First-principles data

Ta3Nb2N5 [Amm2] (+1% biaxial strain in the (001) plane) was studied in optB86b-vdW, where its theoretical bandgap equals 0.0 eV.

A nanosheet of bismuth(III) telluride (under an in-plane biaxial strain of +0.75%) was studied in HSE06+D4, where its theoretical bandgap equals 1.4 eV.

Within GW (G0W0@PBE), AgYSe₂ [P3m1, no. 156] is found to have a theoretical bandgap of 1.4 eV.

MoMn₃O₈ [P2/m, no. 10] (under biaxial strain of +2% in the (001) plane, other dimensions fixed) was studied in GGA-PBE, where its theoretical bandgap equals 0.0 eV.

Within PBE+SOC, body-centered cubic barium metal is found to have a theoretical bandgap of 0.0 eV. In the lab, Ba (Im-3m) shows a band gap of 0 eV (bcc, a metal, no gap).

Within GGA-PBE, ordered Hg₀.₅Zn₀.₅S [P6₃mc, no. 186] ([1-100] axis strained uniaxially by +0.75%) is found to have a theoretical bandgap of 0.3 eV.

PbTiCO [P3m1, no. 156] was studied in rev-vdW-DF2, where its theoretical bandgap equals 0.0 eV.

Within HSE06 hybrid DFT, spinel cadmium aluminum selenide is found to have a theoretical bandgap of 2.2 eV. In experiments on CdAl2Se4 (I-4), the band gap is 3.08 eV (13 K, optical energy gap).

Sn₃Si₄Ge₇ [R3m, no. 160] (+0.8% equibiaxial strain in (0001)) was studied in DFT-LDA, where its theoretical bandgap equals 0.0 eV.

La3NbO7 [Cmcm] was studied in HSE06@PBE, where its theoretical bandgap equals 4.8 eV. Measurements on La3NbO7 (phase not stated) find a band gap of 3.9 eV (powder).

ordered Sc₀.₆Ga₀.₄N [I4/mmm, no. 139] was studied in GGA-PBE, where its theoretical bandgap equals 0.5 eV.

Within DFT-LDA, Rb₂NaAgTi₂O₆ [C2, no. 5] is found to have a theoretical bandgap of 2.2 eV.

Within MS2, TiReS₂Te₂ [P-6m2, no. 187] is found to have a theoretical bandgap of 0.0 eV.

Within DFT-LDA, ZrPtSi [F-43m, no. 216] is found to have a theoretical bandgap of 1.4 eV.

Hf₅ZrN₆ [P-3m1, no. 164] was studied in GGA-PBE, where its theoretical bandgap equals 0.0 eV.

2H delafossite copper(I) aluminate was studied in MS2, where its theoretical bandgap equals 2.0 eV.

PdZrP₂ [P4/nmm, no. 129] was studied in TPSS, where its theoretical bandgap equals 0.0 eV.

Within GW (G0W0@PBE), lithium hexachloroniobate [R-3, no. 148] is found to have a theoretical bandgap of 3.8 eV.

Within GGA-PBE, BaIn₂Al₂ [Imm2, no. 44] is found to have a theoretical bandgap of 0.0 eV.

Al₃B₅N₆P₂ [P3m1, no. 156] was studied in HSE06 hybrid DFT, where its theoretical bandgap equals 0.6 eV.

ordered Hf₀.₅Ti₀.₅O₂ [Pmc2₁, no. 26] (+0.75% equibiaxial strain in (100)) was studied in HSE06 hybrid DFT, where its theoretical bandgap equals 4.3 eV. Measurements on Hf0.5Ti0.5O2 (orthorhombic, Pbcn) find an optical gap of 3.42 eV (nanostructure, nanocrystalline sputtered film, allowed indirect transition, optical transmission).

ordered Cd₀.₅Zn₀.₅Se [P3m1, no. 156] was studied in HSE06@PBE, where its theoretical bandgap equals 1.6 eV. In experiments on Cd0.5Zn0.5Se (alloy, F-43m), the band gap is 2.1 eV (experimental value quoted from Adachi's 2009 compilation).

Within optB88-vdW, Co₃Ni₄Fe [P2/m, no. 10] is found to have a theoretical bandgap of 0.0 eV.

ordered GaAs₀.₅Sb₀.₅ [Pmc2₁, no. 26] was studied in PBE+D3(BJ), where its theoretical bandgap equals 0.0 eV. In experiments on GaAs0.5Sb0.5 (alloy, F-43m), the band gap is 0.81 eV.

CdO [Fm-3m] was studied in optB88-vdW, where its theoretical bandgap equals 0.0 eV. In the lab, it shows an optical gap of 2.3 eV.

Within GGA-PBEsol, TaNbN [Cm, no. 8] is found to have a theoretical bandgap of 0.0 eV.

Within GGA-PBE, boron arsenide [P6₃mc, no. 186] (in the BP lattice) is found to have a theoretical bandgap of 0.6 eV. Experimentally, unstrained BAs (cubic (zinc blende), F-43m) has a band gap of 1.82 eV (single crystal, 300 K, UV-visible absorption).

Within HSE06@PBE, ordered Mg₀.₅Zn₀.₅O [P3m1, no. 156] (+3.6% equibiaxial strain in (0001)) is found to have a theoretical bandgap of 3.3 eV. Experimentally, Mg0.5Zn0.5O (alloy) has a band gap of 4.5 eV (film).

CaMgNF [I-4m2] was studied in WC, where its theoretical bandgap equals 0.7 eV.

Within GGA-PBEsol, Be₁₂Ta [I4/mmm, no. 139] is found to have a theoretical bandgap of 0.0 eV. Measurements on it find a band gap of 0 eV (metallic, no gap).

PbGe2Si3N8 [Pm] was studied in r²SCAN+rVV10, where its theoretical bandgap equals 1.6 eV.

Ge7Si3 [R3m] (+1.5% biaxial strain in the (0001) plane) was studied in GGA-PBEsol (remark: doubtful: the gap is so narrow that the bands may be crossed or inverted), where its theoretical bandgap equals 0.1 eV.